Calculated properties

| compound | space group | system | theory | remark | result | observed |
|---|---|---|---|---|---|---|
| ilmenite-type SnZnO3 | - | Sb_Sn, substituted fraction x = 1/8 | DFT (PBE) | - | computed widest gap near the Fermi level 1.081 eV; computed gap between filled and empty levels 0.000 eV | undoped SnZnO3 (R-3): optical gap = 3.7 eV (at an unstated temperature, by optical absorption) |
| osbornite (TiN) | - | (001) facet, film 6.4 angstroms in thickness | LDA (VWN) | doubtful: it includes the strain energy of another functional's geometry | surface energy 1.8 J/m2 | - |
| CoNiGeSi | Pmm2 | (110) surface, 6.7 Å film | DFT (r2SCAN) | doubtful: the cell's symmetry or starting geometry may have kept it from a lower structure | work function 4.8 eV | - |
| BiSbSe2Te | C2/m, monoclinic | - | PBE+D3(BJ) | - | volume 29 Å³/atom | - |
| InSc3N4 | R-3m, rhombohedral | S_N (next to 3 In and 3 Sc), substituted fraction x = 1/16 | SevenNet-l3i5 (machine-learned potential) | - | substitution energy 0.9 eV | - |
| rutile GeO2 (100) | - | film 6.6 angstroms in thickness | DFT (PBEsol) | - | computed smallest direct gap 2.437 eV | bulk GeO2 (rutile, P42/mnm): band gap = 4.68 eV (10 K, optical absorption) |
| Ga2TeSe | P6_3mc, hexagonal | atomically thin sheet, 4-layer stack | r2SCAN+D3(BJ) | doubtful | hole mass (harmonic mean over directions) 2.217 m_e | - |
| Li2HgI4 | P-42m | neutral Hg vacancy, 28-atom cell, from the pure elements | PET-OMat-S (machine-learned potential) | - | formation energy 2.3 eV | - |
| InSb3Se3Te3 | Cm | sheet, 1 layer | DFT (LDA) | doubtful | ionization potential 5.6 eV | - |
| Mg3CdF8 | C2/m, monoclinic | O_F (site 3 of 3), 12.5% O doping | DFT (PBE) | - | net spin moment of the cell 1 μB; largest spin moment on one atom 0.887 μB | - |
| Al2Cu (010) | Cmmm, orthorhombic | film 5.8 angstroms in thickness | EAM (force field) | - | surface energy 1.3 J/m2 | - |
| CoNi6 | C2/m | (100) surface, 14.9 Å film | DFT (r2SCAN) | - | density of states within about 0.2 eV of the Fermi level 1.094 states/eV per atom; spin polarisation near the Fermi level -73.09 %; largest spin moment on one atom 1.924 μB | - |